DFT results

In the lab, AlAs (F-43m) shows an electron affinity of 3.5 eV (300 K). According to PBE+D3(BJ)-ATM, the wurtzite AlAs (11-20) surface (slab thickness = 8.0 Å) has an E$_{vac}$ − E$_{CBM}$ of 3.82 eV.

According to DFT-PBEsol, ScIn3Si4O14 (space group C2) has an E$_{mix}$ (ref. In$_{2}$Si$_{2}$O$_{7}$ and Sc$_{2}$Si$_{2}$O$_{7}$, both C2/m) of 2.228 meV per atom.

According to DFT-PBEsol, the Ge$_{\mathrm{P}}$ defect in InTlP$_{2}$S$_{7}$ (space group C2, #5) (25% Ge substitution) has a calculated width of the largest electronic gap close to E$_{F}$ of 1.000 eV and a calculated highest occupied to lowest unoccupied eigenvalue gap of 0.438 eV.

Measurements on Fe3P (I-4) find an ordered moment of 1.25 μB (Fe3P type, for Fe, Fe(III) site, neutron diffraction). At the PW91 level, Fe$_{3}$P (iron phosphide) (space group I-4, #82) shows a mean density of states in a window of roughly ±0.4 eV centred on E$_{F}$ of 0.846 states/eV per atom, a degree of spin polarisation around E$_{F}$ of -40.67 % and a maximum spin magnetic moment on a single atom of 2.303 Bohr magnetons.

At the DFT-PBEsol level, the Pt$_{\mathrm{Pd}}$ defect in ThCr2Si2-type Pd$_{2}$BaAs$_{2}$ (substituted fraction x = 1/10) shows an energy of substitution of 0.20 eV.

At the DFT-PBEsol level, the Al$_{\mathrm{Ga}}$ defect in GaInPAs (space group R3m, #160) (substituted fraction x = 1/7) shows an energy of substitution of -0.35 eV.

According to DFT-PBE, a (10-10) film of MnBi (about 11 Å thick) has a unit cell dimension a of 4.305 Å, a unit-cell edge length b of 5.729 Å, an average nearest-neighbor distance of 2.819 Å and a height difference Δz between the highest and lowest atoms of 9.963 Å.

According to DFT (LDA), ScGaN$_{2}$ (scandium gallium nitride) (space group R-3m, #166) (biaxial ε$_{∥}$ = +1% in (0001) ∥ {111}_cubic) has a calculated width of the largest electronic gap close to E$_{F}$ of 1.348 eV and a calculated highest occupied to lowest unoccupied eigenvalue gap of 1.348 eV.

At the DFT-PBEsol level, intermetallic RuCoNiAl$_{6}$ (space group P3m1, #156) shows a V/N of 15.3 Å3/atom.

According to DFT (LDA), the (110) surface of TiSnS4 (space group Imma) (10.2 Å film) has an E$_{vac}$ − E$_{CBM}$ of 5.45 eV.

At the PET-MAD-S 1.6 (machine-learned potential) level, the Al$_{2}$InPAs$_{2}$ (100) surface (space group I-4m2, #119) (slab thickness = 6.1 Å) shows a specific surface energy of 0.82 J/m^2.

According to LAK, intermetallic PtCu$_{3}$Al$_{6}$ (space group P3m1, #156) has a mean density of states in a window of roughly ±0.4 eV centred on E$_{F}$ of 0.234 states/eV per atom.

At the DFT (r2SCAN) level, the (100) surface of ZrTiN (space group Pmn21) (7.9 Å film) shows a mean density of states in a window of roughly ±0.2 eV centred on E$_{F}$ of 0.758 states/eV per atom.

At the DFT-PBEsol level, a free-standing 2D crystal of aluminum chloride (AlCl3) (biaxially strained in-plane by +1%) shows an E$_{vac}$ − E$_{CBM}$ of 2.34 eV.

In the lab, BiPtY (F-43m) shows a = 6.64 Å (half-Heusler (MgAgAs type), single crystal, X-ray diffraction). According to DFT (r2SCAN), half-Heusler BiPtY has a unit cell dimension a of 6.703 Å.

At the DFT (LDA) level, the Hf$_{\mathrm{Ti}}$ defect in TiSi (titanium silicide) (space group Cmmm, #65) (substituted fraction x = 1/16) shows a mean density of states in a window of roughly ±0.4 eV centred on E$_{F}$ of 0.590 states/eV per atom.